Computed values

RhCoAl2 in Fm-3m / HSE06 hybrid DFT / volume per atom 12.2 Å³/atom
In2Pd6B in Fm-3m / mBEEF / volume per atom 14.9 Å³/atom
MnAl2 in P4/mmm / PET-OMat-S (machine-learned potential) / volume per atom 16.0 Å³/atom
CrIr2Ni in I-4m2 / DFT (PBEsol) / volume per atom 12.6 Å³/atom
Co4Ni3Cu in P2/m, ε_[010] = +1%, uniaxial / SevenNet-l3i5 (machine-learned potential) / volume per atom 11.0 Å³/atom
LaCoPtSi2 in P4/nmm, AFM, alternating (100) planes / DFT-LDA (remark: doubtful) / volume per atom 16.4 Å³/atom
MnPd5As in P4/mmm, parallel spins / rev-vdW-DF2 / volume per atom 15.5 Å³/atom
SrP2PtO6 in R-3m / r2SCAN meta-GGA / volume per atom 12.8 Å³/atom
Sc2In in I4/mmm / MACE-MPA-0 (machine-learned potential) / volume per atom 23.8 Å³/atom
WIr2Ga in P4/mmm / MACE-MPA-0 (machine-learned potential) / volume per atom 14.6 Å³/atom
bct Sn in I4/mmm / DFT-LDA / volume per atom 25.5 Å³/atom; vs experiment: volume 29.51 Å³/atom (diffraction)
BaCuO2 in Cmmm, ε_[010] = -0.8%, uniaxial / HSE12s / volume per atom 15.0 Å³/atom